Calculations on the (112̄0) facet of WMn₃O₆ (space group R3̄) with r2SCAN (remark: with the H2O split) yield a ΔE_ads(H₂O) at a metal/metalloid cation site of -1.35 eV and an adsorption energy difference (CO minus H₂O) at a metal or metalloid cation site of 0.64 eV.

With r2SCAN, we obtain for Ag8Zn3CoSc4F28 (space group P-1) a modulus of rigidity (G) of 22 GPa and a Young modulus of 59 GPa.

With r2SCAN, we obtain for the (112) facet of IrCo (space group I4₁/amd) a surface energy per unit area of 2.18 J m⁻².

Calculations on Y3Cu4W8SbO32 (space group C2) (no spin) with HSE06 yield a theoretical band gap of 2.36 eV.

Calculations on Nb₅BaK₄O₁₅ (space group C2/m) with r2SCAN yield a bulk modulus B_0 of 193 GPa.

Calculations on magnesium pyrovanadate (Mg₂V₂O₇) (space group C2/c) with r2SCAN yield a high-frequency dielectric constant ε_∞ (r2SCAN) of 3.36.

With r²SCAN+rVV10, we obtain for CuB₁₁S₁₂O₅₄ (space group P1) a bulk modulus B_0 of 38 GPa.

Calculations on In2SnO5 (space group Pnma) with the study of doping limits (r²SCAN, against HSE06's band edges) yield an n-type doping limit (E_CBM − E_F) of -1.07 eV, a p-type Fermi level limit above E_v of 2.14 eV and a doping limit (lesser of n-type and p-type) of -1.07 eV.

With r²SCAN+rVV10, we obtain for GaBe₂CuTe₄ (space group I4̄) a formation enthalpy of -0.38 eV/atom.

Calculations on HgAg₂SiSe₄ (space group I4̄2m) with r2SCAN yield a volumetric mass density of 6.11 g/cc, a decomposition energy (negative if stable) of 15 meV atom⁻¹ and a cohesive energy of 2.94 eV/atom.

With r2SCAN, we obtain for the (100) facet of Ga₁₅TlGe₈S₈ (space group C2) a surface energy per unit area of 0.69 J m⁻².

Calculations on CuMg2GaS4 (space group Pmn21) with r²SCAN+rVV10 yield a volume per atom of 20.4 Å³ per atom.

With r²SCAN+U, we obtain for Cr2TeO6 (space group P42/mnm) a volumetric mass density of 5.79 g/cc and a decomposition energy (negative if stable) of -124 meV atom⁻¹.

With HSE06, we obtain for K2NiF4-type dibarium stannate a theoretical band gap of 4.44 eV.

Calculations on the (100) surface of Suzuki-type Li6MgBr8 (space group Fm-3m) with r²SCAN+rVV10 yield an E_vac − E_CBM (semilocal DFT) of 1.43 eV and a VBM depth below vacuum (semi-local functional) of 6.97 eV.

With r2SCAN, we obtain for Rh3Tl2S2 (space group R-3m) a volume per atom of 18.8 Å³ per atom.

With r²SCAN+rVV10, we obtain for WSn₂O₅ (space group P2₁/c) a volume per atom of 16.4 Å³ per atom.

With PBEsol+U+V (U and V by linear response), we obtain for wolframite-type manganese(II) molybdate (element: Mn) a maximum local magnetic moment (PBEsol+U+V) of 4.17 Bohr magnetons.

With derived from HSE06, and from the study of self-trapping (r²SCAN, with the carrier's self-interaction removed), with any spin-orbit correction, we obtain for Zn₂BaO₃ (space group Immm) a theoretical E_g (incl. any SOC shift) − STH level depth of 2.11 eV.

With r2SCAN, we obtain for Co₂LiS₄ (space group Fd3̄m) a magnetic moment of 0.00 μB/atom.

Calculations on PtCuAsSe₂ (space group Cmc2₁) with r2SCAN yield a magnetic moment of 0.00 μB/atom.

Calculations on Zr₂N₂S (space group P6₃/mmc) with HSE06 yield a theoretical minimum direct band gap of 2.61 eV, a theoretical band-gap energy (incl. SOC) of 1.42 eV, a volumetric mass density of 5.59 g/cc and a decomposition energy (negative if stable) of -177 meV atom⁻¹. Experimentally, Zr2N2S (P63/mmc) has an optical gap of 2.9 eV (film, nanostructure, 99 nm, ellipsometry).

Calculations on the (010) surface of Ca2YSbO6 (space group P21/c) with r2SCAN yield a surface energy per unit area of 1.42 J m⁻².

Calculations on the (113) facet of Pt₆ZrMg (space group P4/mmm) with r2SCAN yield a WF of 4.81 eV.

Calculations on La2IrGe (space group P21/m) with r2SCAN yield a volume per atom of 25.9 Å³ per atom.

With r²SCAN+U+rVV10, we obtain for Mg₇Sb₁₀O₁₈Br₈ (space group P1̄) a theoretical band gap of 3.03 eV.

With r²SCAN+rVV10, we obtain for Zn₆Hf₆N (space group Fd3̄m) (remark: the magnetic order is undecided) a magnetic moment of 0.09 μB/atom.

Calculations on Mg2Hg (space group Pnma) with r2SCAN yield a formation enthalpy of -0.23 eV/atom. In the lab, Mg2Hg (phase not stated) shows a formation enthalpy of -79.9 kJ/mol (298 K, Knudsen effusion mass spectrometry).

Calculations on Sc₄GeS₂ (space group Cmcm) with r2SCAN yield an elongation of the equilibrium crystal shape of 1.1, a flatness of the equilibrium crystal habit of 1.031, a percentage of total facet area from the dominant form in the equilibrium morphology of 49 %, a surface energy weighted by Wulff facet area fractions of 1.02 J m⁻², a formation energy of a 5 nm nanoparticle of -1.373 eV/atom and a sphericity of the equilibrium crystal shape of 0.91.

With r2SCAN, we obtain for the (100) surface of Ag13Ga5 (space group Pm) a surface energy per unit area of 0.92 J m⁻².

Calculations on nickel dissolved at low concentration in Nb₂N₃ (space group Pnma) with r2SCAN yield a Ni solution enthalpy of 1.83 eV, a ΔH_sol(Ni) at saturation of 1.83 eV and a Ni solute misfit volume ΔV of -0.9 Å^3.

Calculations on Ga₂Ag₄La (space group Cmmm) with r2SCAN yield a volumetric mass density of 8.40 g/cc, a decomposition energy (negative if stable) of 36 meV atom⁻¹, a cohesive energy of 3.33 eV/atom and a density of states at the Fermi energy of 0.45 per eV per atom.